Computed values

When Cs₂Li₂RhO₄ (cesium lithium rhodium oxide) (space group Immm) is calculated with PBEsol, the net magnetic moment μ is 0.11 μB per atom. We ran vdW-DF-cx on Al₂Co₂RhIrTi₂ (space group P4̄m2) and found that its net magnetic moment μ is 0.21 μB per atom. When Nb₂CoLaO₇Br (space group P4/mmm) (+1.5% biaxial strain in the (001) plane, other dimensions held) is calculated with PBEsol, the net magnetic moment μ is 0.25 μB per atom. When RbZnCrF₆ (rubidium zinc chromium fluoride) (space group P312) is calculated with PBEsol, the net magnetic moment μ is 0.33 μB per atom. We ran WC on BaAg₂MnTe₄ (barium silver manganese telluride) (space group I222) and found that its net magnetic moment μ is 0.42 μB per atom. When Fe₃B (iron boride) (space group I4̄2m) (+1.5% biaxial strain in the (001) plane) is calculated with PBEsol, the net magnetic moment μ is 1.34 μB per atom. We ran vdW-DF-cx on MoBaPO₆ (space group P312) and found that its net magnetic moment μ is 0.11 μB per atom. We ran r2SCAN+rVV10 on Sr₂ZrRuO₆ (strontium zirconium ruthenium oxide) (space group Fm3̄m) and found that its net magnetic moment μ is 0.20 μB per atom. We ran PBEsol on BaCrF₆ (barium chromium fluoride) (space group Fm3̄m) (spins parallel) and found that its net magnetic moment μ is 0.25 μB per atom. When Mn4Pt2CuAu (space group C222) is calculated with HSE06, the net magnetic moment μ is 0.02 μB per atom. We ran optB88-vdW on intermetallic Ta₄FeCu₃ (space group P4/mmm) (on the lattice of Zr4FeCu3) and found that its net magnetic moment μ is 0.16 μB per atom. When intermetallic Co₂Pt₃Ni₂ (space group Cm) is calculated with vdW-DF-C09, the net magnetic moment μ is 0.84 μB per atom. We ran r2SCAN on intermetallic AuNi₄ (space group Immm) and found that its net magnetic moment μ is 0.57 μB per atom. When MoBr₃ (molybdenum bromide) (space group Pm3̄m) is calculated with r2SCAN+SOC (remark: not the ground state; doubtful: the run may have ended in a false, metastable or unconverged electronic or spin state), the net magnetic moment μ is 0.00 μB per atom. We ran MVS on MnS₂ (manganese sulfide) (space group P3̄m1) (+3.6% biaxial strain in the (0001) plane, other dimensions held) and found that its net magnetic moment μ is 1.00 μB per atom. We ran r2SCAN on Fe4IrCoSi2 (space group P-4m2) and found that its net magnetic moment μ is 1.32 μB per atom. We ran TASK on NaBaVF₆ (sodium barium vanadium fluoride) (space group P312) (-0.5% biaxial strain in the (0001) plane) and found that its net magnetic moment μ is 0.22 μB per atom. We ran LDA on intermetallic Co₄Ni₃Ga (space group I4/mmm) (on the lattice of Pt4Ni3Ga) and found that its net magnetic moment μ is 1.01 μB per atom. We ran PBEsol on CrNb₃C₂N₂ (space group P3m1) (spins ferromagnetic) and found that its net magnetic moment μ is 0.20 μB per atom. We ran BEEF-vdW on Ba3Ni2O5 (space group Cmmm) and found that its net magnetic moment μ is 0.08 μB per atom. When Cs₂InCrI₆ (cesium indium chromium iodide) (space group Fm3̄m) is calculated with HSE06 (remark: not the ground state), the net magnetic moment μ is 0.30 μB per atom. We ran HSE06 on NaCuMnSe2 (space group Cm) (-0.8% biaxial strain in the (001) plane) and found that its net magnetic moment μ is 0.00 μB per atom. When intermetallic HfFe₂In (space group P4/mmm) (on the lattice of TiFe2In) is calculated with HSE06, the net magnetic moment μ is 0.78 μB per atom. When MgNiSn2O6 (space group R3) (spins alternating (10-11) planes) is calculated with r2SCAN50, the net magnetic moment μ is 0.00 μB per atom. When intermetallic Mn₅Ga₆ (space group Immm) is calculated with HSE06 (remark: doubtful: it relaxed to a cell whose proportions differ from the given one's by over 8%), the net magnetic moment μ is 1.81 μB per atom. We ran HSE06 on Sr2NiO4 (space group I4/mmm) (spins alternating (101) planes) and found that its net magnetic moment μ is 0.04 μB per atom. We ran PBEsol on MnCo₂Ge (manganese cobalt germanide) (space group Fm3̄m) (-2% biaxial strain in the (111) plane) and found that its net magnetic moment μ is 1.25 μB per atom. As measured, unstrained MnCo2Ge (Fm-3m) has a saturation moment per atom of 1.267 μB (5 K, SQUID magnetometry). We ran rVV10 on C₄H₁₂Br₄FeAs (space group F4̄3m) (+3% shear strain between [001] and [110]) and found that its net magnetic moment μ is 0.23 μB per atom. We ran r2SCAN on intermetallic CuCo₂Sn₂ (space group Pmma) and found that its net magnetic moment μ is 0.21 μB per atom. When intermetallic Cr₂Fe (space group Cmcm) is calculated with LDA (VWN), the net magnetic moment μ is 0.52 μB per atom. We ran r2SCAN on intermetallic Co₆PtPd (space group Fm3̄m) and found that its net magnetic moment μ is 1.59 μB per atom. We ran PBEsol+SOC on L12 Ni₃Pt and found that its net magnetic moment μ is 0.55 μB per atom. Measurements on Ni3Pt (Pm-3m) find a saturation moment per atom of 0.38 μB (Cu3Au type (L1_2), ordered, annealed, ordered; extrapolated to 0 K).